Compound & Symmetry & Case & Functional & Remark & Result & measured \\
\hline
corundum-type V2O3 & R-3c & double counting: following, bands: r2scan, kelvin: 600, wavelength: 633 & r2SCAN+DMFT at 600 K with no U on the anions & - & energy gap of the paramagnetic phase in the DMFT optical-response calculation 0.0 eV; DMFT luminous transmittance of a 10 nm thick film 71 % & V2O3 (C2/c): band gap 0.6 eV (at an unstated temperature) \\
Sb2OSeS & No. 12 & - & HSE06+D3 & - & ε_s 64.1 & - \\
CaTa3ON5 & Cmcm & - & HSE06 & without LO-TO splitting & maximum zone-center phonon frequency (no LO-TO splitting) 883 cm⁻¹ & - \\
MgPt2O4 & P42/mmc & (100) surface & r2SCAN & - & work function Φ 6.33 eV & - \\
Bi7Te10I & P3m1 & - & r2SCAN+rVV10 & - & G-modulus 17 GPa; Young's modulus of elasticity 41 GPa & - \\
RbAg2I3 & No. 31 & - & a switching path (energies and Berry phases in r2SCAN+rVV10) & - & ideal switching field 15.8 MV/cm & - \\
Cs3Ag & No. 63 & (310) slab & r2SCAN & perhaps lowered by a distortion & surface energy γ 0.07 J m-2 & - \\
Sr4La5C18 & No. 15 & - & r2SCAN & - & minimum plasma energy over polarizations 0.63 eV; plasma frequency anisotropy ω_p,mid/ω_p,max along the principal axes 0.95; flat-surface solar absorptance 57 %; luminous transmittance in daylight (10 nm film) 90 %; plasmonic quality factor −ε_1/ε_2 at 633 nm 0.61; R at 633 nm 40 % & - \\
ordered RbBaSb0.5P0.5 & No. 35 & element: Ba & r2SCAN+rVV10, harmonic & - & lowest zone-center optical phonon frequency from r2SCAN (imaginary modes shown as negative) 22 cm⁻¹; highest zone-centre mode frequency from r²SCAN, neglecting LO–TO splitting 188 cm⁻¹; DFT (r2SCAN) frequency of the lowest-lying period-doubling lattice mode (imaginary taken as negative) 19 cm⁻¹; most negative vibrational frequency with the r2SCAN meta-GGA (0 if all frequencies are real) 0 cm⁻¹; ω_max (r2SCAN) 202 cm⁻¹; ⟨ω_ph⟩ (r2SCAN) 85 cm⁻¹ & - \\
AlSb & F-43m & - & HSEsol & - & total magnetic moment per atom 0.00 μ_B/atom & - \\
Dy11Mn12C18 & I-43m & - & r2SCAN+DMFT at 600 K with a fixed double counting, paramagnetic, with an assumed rate for phonons & - & DMFT resistivity at 600 K 267 μΩ-cm; DMFT Seebeck coefficient at 600 K 1 uV/K & - \\
Ti3B4N & No. 166 & - & r2SCAN, at 300 K with vibrations & - & phonon-corrected volume V at 300 K from the r2SCAN meta-GGA 8.89 A^3/atom & - \\